First-principles data

[MACE-MPA-0 (machine-learned potential)] HfFe₂In (P4/mmm): average volume per atom = 15.5 Å³ per atom
[r²SCAN] InGa₂ (I4/mmm) (remark: doubtful: the k-mesh, or the interpolation on it, may be too coarse): c = 10.97 angstrom, density = 6.726 g/cm^3, mean NN distance = 2.916 angstrom, shortest Ga–neighbor distance in the first coordination shell = 2.815 angstrom, d_max from Ga to its first coordination shell = 3.486 angstrom
[HSE06] Li₅SbO₅ (C2/m), using the Li₅BiO₅ cell parameters: computed bandgap = 4.48 eV
[MEAM (force field)] MnFe5Ni2 (I4/mmm): K0 = 170 GPa
[EAM (force field)] TaAl₂ (P6₄22): average volume per atom = 17.4 Å³ per atom
[r2SCAN+rVV10] As (Pm-3m): average volume per atom = 19.7 Å³ per atom; vs measured: As (R-3m): volume 21.33 Å³/atom (78 K, diffraction)
[WC] Ta (Pm-3n): electronic density of states near the Fermi level (within about 0.2 eV) = 1.047 states/eV per atom
[PBEsol] ordered As₂S₁.₅Te₁.₅, 2D sheet: computed smallest direct gap = 1.015 eV
[r²SCAN] Ta4FeCu3 (P4/mmm): electronic density of states near the Fermi level (within about 0.2 eV) = 1.002 states/eV per atom, arithmetic mean of the Voigt and Reuss shear moduli = 48.15 GPa, polycrystalline Young's modulus (Hill) = 133.8 GPa, single-crystal elastic constant C11 = 237.8 GPa, single-crystal elastic constant C12 = 199.0 GPa, single-crystal elastic constant C13 = 170.5 GPa
[BEEF-vdW] NiPd₂Sn₄ (Cm): electronic density of states near the Fermi level (within about 0.2 eV) = 0.383 states/eV per atom
[GFN1-xTB (tight binding)] Sn₃Ge₂Si₇ (P3m1), (112̄0) plane strained biaxially by +2%: average volume per atom = 25.2 Å³ per atom
[PET-MAD-S 1.6 (machine-learned potential)] ordered ZnGa₀.₅Al₀.₅ (C2/m), (001) plane strained biaxially by -1.2%: E_strain = 1.603 meV atom⁻¹, average in-plane normal stress (+ tensile, − compressive) = -1.408 GPa
[r2SCAN+D3(BJ)] C₁₀H₂F₄O₂S (P1̄), pressure: 4 GPa: average volume per atom = 9.8 Å³ per atom; vs measured: C10H2F4O2S (P-1) at ambient pressure: volume 11.88 Å³/atom (120 K, diffraction)
[HSE06] Rb₂AgTlF₆ (C2/m), under uniaxial strain of +2% in the [100] direction, other dimensions fixed: computed smallest direct gap = 2.718 eV, E_strain = 0.743 meV atom⁻¹, uniaxial stress (tension positive) = 1.031 GPa
[SCAN] Al5P2Sb3 (Imm2) (remark: doubtful: it includes the strain energy of another functional's geometry): formation energy = -0.37 eV/atom
[GAM] Si₂GeC₃ (Cm), Cm atomic arrangement with 36% mixed pairs (remark: doubtful: it includes the strain energy of another functional's geometry): formation energy = 0.12 eV/atom